Calculated properties

formula & space group & case & method & remark & result & measured \\
\hline
chalcopyrite CdSiAs2 & I-42d & Fe substituting for Si, 25% Fe & DFT-HSE06 & - & calculated largest energy gap near the Fermi level 0.428 eV; calculated ε(lowest unoccupied) − ε(highest occupied) 0.000 eV; M$_{tot}$ per cell 4 μB; max. atomic spin moment m$_{s}$ 3.646 μB & undoped CdSiAs2 (chalcopyrite, I-42d): band gap = 1.55 eV (at Γ) \\
K$_{2}$H$_{2}$VOF$_{5}$ & C2/c, #15 & - & HSE12s & doubtful & calculated largest energy gap near the Fermi level 4.797 eV & - \\
CuCr4AlSe8 & F-43m & I substituting for Se (next to 3 Cr and 1 Cu), 12.5% I & mBJ & - & calculated largest energy gap near the Fermi level 0.447 eV; calculated ε(lowest unoccupied) − ε(highest occupied) 0.000 eV & - \\
MnHgC$_{4}$N$_{4}$Se$_{4}$ & I-4, #82 & Si-on-C substitution (Si$_{C}$), 1 in 8 & DFT-HSE06 & doubtful & calculated largest energy gap near the Fermi level 1.782 eV & - \\
Gd2Sn2O7 & Fd-3m & Si substituting for O (next to 4 Gd), 1 in 28 & SCAN+rVV10 & - & calculated largest energy gap near the Fermi level 0.930 eV; calculated ε(lowest unoccupied) − ε(highest occupied) 0.570 eV & undoped Gd2Sn2O7 (Fd-3m): band gap = 4.9 eV (experimental value quoted from Pei et al.) \\
orthorhombic strontium tin oxide & Pnma, #62 & - & M08-SO & - & calculated largest energy gap near the Fermi level 6.638 eV; calculated ε(lowest unoccupied) − ε(highest occupied) 6.638 eV & optical gap = 4.06 eV (perovskite) \\
Na$_{2}$GeSe$_{3}$ & P2$_{1}$/c, #14 & Br-on-Se substitution (Br$_{Se}$) (site 2 of 3), 1 in 24 & PBE0 & - & calculated largest energy gap near the Fermi level 1.829 eV; calculated ε(lowest unoccupied) − ε(highest occupied) 1.829 eV; M$_{tot}$ per cell 1 μB; max. atomic spin moment m$_{s}$ 0.227 μB & undoped Na2GeSe3 (P21/c): band gap = 2.6 eV (absorption edge in optical transmission) \\
BaZrN$_{2}$ & I-42d, #122 & C-on-N substitution (C$_{N}$), 25% C & mBEEF & - & calculated largest energy gap near the Fermi level 1.304 eV; calculated ε(lowest unoccupied) − ε(highest occupied) 0.018 eV & undoped BaZrN2 (P4/nmm): band gap = 1.97 eV (polycrystal, optical absorption edge) \\
W$_{2}$Mo$_{3}$S$_{6}$Se$_{4}$ & Cm, #8 & - & HSE06+D3(BJ) & - & calculated largest energy gap near the Fermi level 1.474 eV; calculated ε(lowest unoccupied) − ε(highest occupied) 1.474 eV & - \\
4H-germanium & P6$_{3}$/mmc, #194 & substitutional Te (Te$_{Ge}$) (site 2 of 2), 1 in 72 & DFT-HSE06 & - & calculated largest energy gap near the Fermi level 0.361 eV & - \\
DyAl$_{3}$B$_{4}$O$_{12}$ & R32, #155 & - & PBEsol+U & - & calculated largest energy gap near the Fermi level 3.513 eV; calculated ε(lowest unoccupied) − ε(highest occupied) 0.000 eV & - \\
Zn$_{5}$SSe$_{2}$Te$_{2}$ & I-4m2, #119 & - & DFT-HSE06 & - & calculated largest energy gap near the Fermi level 2.057 eV; calculated ε(lowest unoccupied) − ε(highest occupied) 2.057 eV & - \\